First-principles data

With r2SCAN+rVV10, we obtain for the (0001) surface of BSe in R-3m an ionization potential of 5.43 eV.

With DFT-r2SCAN, we obtain for orthorhombic Dy4LiNa3O32Pd24 in Imm2 a volume of 11.9 Å³ per atom.

With r2SCAN+rVV10, we obtain for trigonal BCd4H4I7 in P3m1 a shear modulus of 8 GPa and a Young's modulus of 20 GPa.

Calculations on orthorhombic S3Sn2Sr in Imm2 with DFT-HSE06 yield a calculated least direct gap of 0.73 eV and a calculated band gap with spin-orbit coupling of 0.67 eV.

Calculations on M-type GdO4Ta in C2/c with PBEsol ΔSCF, scaled to measurement yield an estimated energy of Ce³⁺'s lowest 4f-5d absorption of 3.15 eV.

Calculations on the (0 0 1) surface of orthorhombic AlNdO3 in Imma with DFT-r2SCAN yield a surface energy of 1.79 J/m².

With r2SCAN+rVV10, we obtain for Bi3SbS6 in P21/m an energy above competing phases of 32 meV/atom.

Calculations on Ti3TaN4 in R-3m with DFT-r2SCAN yield a bulk modulus of 306 GPa.